Computed values

1. Co2InSc in Pmma: r²SCAN resistivity times mean free path along worst axis 130 ×10⁻¹⁶ Ω m²
2. Se4TiZr in C2/m: r2SCAN+rVV10 volume 23.9 Å³ per atom; vs measured: Se4TiZr (P2/m): volume = 23.13 Å³/atom (diffraction)
3. CuRh3Zn2 in Cmmm: r²SCAN site moments (Cu) 0.11 μB
4. double perovskite GdIrO6Sr2, 155Gd Mössbauer spectrum: r²SCAN isomer shift against a source in SmPd3 (Gd) 0.44 mm/s, quadrupole coupling (Gd) 0.74 mm/s, field gradient Vzz (Gd) 1.68 ×10²¹ V/m², field gradient's asymmetry (Gd) 0.90